Calculations on Al2BaTe4 (P4/nbm) with DFT-LDA yield a formation energy of -0.89 eV per atom.
In the lab, AlAgS2 (P3m1) shows a volume of 18.14 Å³/atom (diffraction). With ωB97X, we obtain for AlAgS2 (P-4m2) a cell volume per atom of 21.6 Å3/atom.
Calculations on Ag2Ni3Ba (P6/mmm) with HSE yield a theoretical band-gap energy of 0.00 eV.
With r²SCAN, we obtain for SnNb5 (Cmmm) a volumetric mass density of 8.717 g/cm^3, an average nearest-neighbor distance of 2.845 Å, a lattice parameter along the a axis of 4.624 Å, a length of lattice vector b of 13.80 Å, a unit-cell edge length c of 3.483 Å and an avg. NN distance at the Sn site (14 neighbors) of 3.093 Å.
With GGA-PBEsol, we obtain for In2Ba2O5 (P4/mmm) (remark: doubtful: the gap is so narrow that the bands may be inverted) a harmonic mean of the directional hole effective masses of 0.831 m_0.
With MACE-MPA-0 (machine-learned potential), we obtain for TiLa2MgO6 (C2/m) a formation energy of -3.42 eV per atom.
Calculations on AgNaF2 (P6_3/mmc) with r²SCAN yield an electron effective mass of 0.58 m_0.
Calculations on NaLiAu2F8 (C2/m) (+2.4% biaxial strain in the (001) plane) with G0W0+BSE yield a binding energy of the first direct exciton of 4.759 eV.
Calculations on ZnAuNd2Si2 (P-6m2) with AM05+U+SOC yield an electronic density of states near the Fermi level (within about 0.2 eV) of 0.656 states/eV per atom, a maximum local spin moment of 2.909 μ_B and a largest magnitude of the atomic orbital moment μL of 4.320 μ_B.
With r2SCAN+rVV10, we obtain for AlPt2Zr2Sb (I-42d) (remark: doubtful) a harmonic mean of the directional hole effective masses of 1.126 m_0.
Calculations on SrPtCuZn (R3m) (+2.4% uniaxial strain along [1-100]) with HSEsol yield an electronic density of states near the Fermi level (within about 0.2 eV) of 0.350 states/eV per atom, an average Fermi velocity of 7.039 10⁵ m/s, a strain energy Es of 3.295 meV per atom and a uniaxial stress σ (positive in tension) of 2.022 GPa.
With mBJ, we obtain for half-Heusler IrTiAs an electron effective mass of 0.64 m_0.